Simulation summary

Task: estimate the r2SCAN+rVV10 result for In3O4F [C2/m].
Answer: formation energy -2.0 eV/atom

Task: estimate the r2SCAN+rVV10 result for tetragonal double perovskite Sr2CdWO6 [I4/m].
Answer: calculated band gap 3.5 eV

Task: estimate the r2SCAN result for CeCo3B2 [P6/mmm] (non-spin-polarized).
Answer: shear modulus 124 GPa and Young's modulus 314 GPa

Task: estimate the r2SCAN result for ThIrAl2Si [I4mm].
Answer: density 8.92 g/cm³, energy above competing phases -13 meV/atom, cohesive energy 5.91 eV/atom and states at Fermi level 0.29 per eV per atom

Q: What does r2SCAN give for V2GaSn2 [Cmce]?
A: The density is 7.74 g/cm³ and the cohesive energy is 3.87 eV/atom.

Task: estimate the HSE06 result for Rb3BiF6 [R3].
Answer: calculated band gap 6.3 eV

Q: What does PBE give for CsCoBr3 [P6_3/mmc]?
A: The volume is 33 Å³/atom.

Task: estimate the HSE06 result for Na2PdH3 [P4/mmm].
Answer: formation energy -0.3 eV/atom

Q: What does PBE give for Li2CuO2(O2) [C2/m]?
A: The formation energy is -1.0 eV/atom.

Task: estimate the r2SCAN+U result for MnFeCl4 [P-42_1m].
Answer: largest altermagnetic splitting 0.58 eV and lead of the best altermagnetic order over the best other 7.0 meV per magnetic atom

Q: What does r2SCAN+rVV10 give for lithium gallium diselenide (LiGaSe2) [P4_12_12]?
A: The volume is 24 Å³/atom.
In the lab, LiGaSe2 (Pna21) shows a volume of 22.98 Å³/atom (diffraction).

Q: What does HSE06 give for CsAsS2 [Cc]?
A: The calculated band gap is 3.4 eV.

Q: What does PBE give for LiCo6Ge4P2 [P6/mmm]?
A: The formation energy is -0.4 eV/atom.

Task: estimate the r2SCAN+rVV10 result for tungstia (WO3) [Ibam].
Answer: magnetic moment 0.0 μB/atom

Task: estimate the r2SCAN result for TlSiTe2 [P2_1/c].
Answer: density 5.47 g/cm³ and cohesive energy 3.07 eV/atom

Q: What does r2SCAN give for WFe3Co2Al4 [P4/nmm]?
A: The volume is 12 Å³/atom.